Calculated properties

crystal & symmetry & measured & theory & energy of formation [eV per atom] \\
\hline
Ba2SiTe5 & Pnma & - & r2SCAN+rVV10 & -1.14 \\
Au5Zn4Ga & P4/mmm & - & r2SCAN meta-GGA & -0.18 \\
SrMg11Cu & C2/m & - & r2SCAN meta-GGA & -0.03 \\
Fe2Pd6B (iron palladium boride) & Fm-3m & - & r2SCAN meta-GGA & -0.17 \\
intermetallic Ba3Ag2Zn3 & Cmcm & - & r2SCAN meta-GGA & -0.22 \\
intermetallic Ba2Au5Ga & I4mm & - & r2SCAN meta-GGA & -0.62 \\
intermetallic Ti3Mn2Co & P4/mmm & - & r2SCAN meta-GGA & -0.22 \\
B2 KF & - & KF (Fm-3m): formation enthalpy -567 kJ/mol (298.15 K, National Bureau of Standards evaluated thermochemical data) & r2SCAN meta-GGA & -2.87 \\
Tl3TeBr7 & Cm & - & r2SCAN+rVV10 & -0.66 \\
SrCeAs2 (strontium cerium arsenide) & P6_3/mmc & - & r2SCAN+rVV10 & -1.49 \\
intermetallic Sc3Rh2Ga9 & Immm & - & r2SCAN meta-GGA & -0.67 \\
intermetallic CuAgAu6 & P4/mmm & - & r2SCAN meta-GGA & -0.04 \\
Ba2Ca3Bi4 & P21/c & - & r2SCAN+rVV10 & -1.12 \\
SrAmO4 (strontium americium oxide) & Pbcm & - & r2SCAN meta-GGA & -2.62 \\
LiBaPuSe3 & Cmcm & - & r2SCAN+rVV10 & -1.99 \\
GdAg2InO4 & P-3m1 & - & r2SCAN meta-GGA & -1.78 \\
intermetallic Pt6AuSn & P4/mmm & - & r2SCAN meta-GGA & -0.15 \\
intermetallic CaMn4Ga8 & I4/mmm & - & r2SCAN meta-GGA & -0.26 \\
Co2AuZn3 & Cmmm & - & r2SCAN meta-GGA & -0.04 \\
Mn4Fe2GeSi & P-4m2 & - & r2SCAN meta-GGA & -0.16 \\
MgTeO4 & Pnc2 & - & r2SCAN meta-GGA & -1.75 \\
La2ZnN2 (lanthanum zinc nitride) & I4/mmm & - & r2SCAN meta-GGA & -1.12 \\
TaP2 (tantalum phosphide) & C2/m & - & r2SCAN meta-GGA & -0.75 \\
intermetallic Sr2Ag4GaAl3 & P-4m2 & - & r2SCAN meta-GGA & -0.26 \\
MgCl2·12H2O & P2_1/c & - & r2SCAN+rVV10 & -1.18 \\
CuSeS & Pmn21 & - & r2SCAN meta-GGA & -0.14 \\
RuHBrCl6 & C2 & - & r2SCAN+rVV10 & -0.57 \\
Cu3Ag2Zn4 & C2/m & - & r2SCAN meta-GGA & -0.02 \\
C12H16S2 & Pc & - & r2SCAN+rVV10 & 0.04 \\
Pd2SBr2 & I4_1/amd & - & r2SCAN+rVV10 & -0.37 \\
PuOsH5 & Cmcm & - & r2SCAN meta-GGA & -0.39 \\
KCdNpBr6 (potassium cadmium neptunium bromide) & P-31c & - & r2SCAN+U & -1.66 \\